{"compound": "3R-MoSSe", "space_group": "R3m", "method": "optB88-vdW", "ΔHf [eV/atom]": -0.8}
{"compound": "ordered LaBr1.5Cl1.5", "space_group": "#174", "system": "superlattice period 1 + 1", "method": "MACE-MPA-0 (machine-learned potential)", "modulus of rigidity (Hill average) [GPa]": 15.67, "isotropic Young's modulus in the Voigt–Reuss–Hill (VRH) scheme [GPa]": 39.69, "maximum phonon frequency at Γ (simulation cell) [cm-1]": 212.9, "ν (Hill average)": 0.266, "longitudinal sound velocity vl (polycrystalline) [km/s]": 3.348, "vt (polycrystal) [km/s]": 1.889}
{"compound": "MnNi3Al4", "space_group": "#123", "method": "PBEsol", "atomic volume [A^3/atom]": 12}
{"compound": "GaSb", "system": "sheet, two layers, turned 180°, Sb over Sb", "method": "r²SCAN+D3(BJ)", "WF [eV]": 4.4}
{"compound": "fluorite-type SrCl2", "space_group": "Fm-3m", "method": "r2SCAN", "modulus of rigidity (Hill average) [GPa]": 14.99, "isotropic Young's modulus in the Voigt–Reuss–Hill (VRH) scheme [GPa]": 39.66, "C11 [GPa]": 73.29, "C12 [GPa]": 19.44, "C44 [GPa]": 9.91, "ν (Hill average)": 0.323, "expt.": "shear modulus = 14.69 GPa (fluorite, 300 K, Hill average from single-crystal constants, resonance), C11 = 68 GPa (fluorite, single crystal, 300 K, ultrasonic), C12 = 17.3 GPa (195 K, ultrasonic pulse echo), C44 = 9.72 GPa, Poisson's ratio = 0.327 (fluorite, single crystal, 298 K, isotropic Hill average from single-crystal elastic constants, Brillouin scattering)"}
{"compound": "H2CaCdO2Cl2", "space_group": "#156", "system": "superlattice period 3 + 3", "method": "r2SCAN", "atomic volume [A^3/atom]": 15}
{"compound": "γ-Ni", "method": "MEAM (force field)", "atomic volume [A^3/atom]": 11, "expt.": "volume = 10.94 Å³/atom (diffraction)"}
{"compound": "half-Heusler ZrNiGe", "method": "mBJ", "directionally averaged hole effective mass (harmonic mean) [m0]": 0.602}